Calculated properties

We ran optB86b-vdW on Ag₂IrI₆ (R3̄) and found that its mean atomic volume is 31.5 Å³/atom.
We ran HSE06 on Ba₂Au₂Zn (C2/m) (+1.6% biaxial strain in the (001) plane) and found that its calculated band-gap energy is 0.00 eV.
When CuV2Si2 (P4/mbm) is calculated with SevenNet-0 (machine-learned potential) (remark: without LO-TO splitting), the highest phonon wavenumber at q = 0 (without LO–TO splitting) is 428 1/cm.
When alpha-tin(II) oxide (P4/nmm) is calculated with rVV10, the mean atomic volume is 18.7 Å³/atom. As measured, it has a volume of 17.48 Å³/atom (diffraction).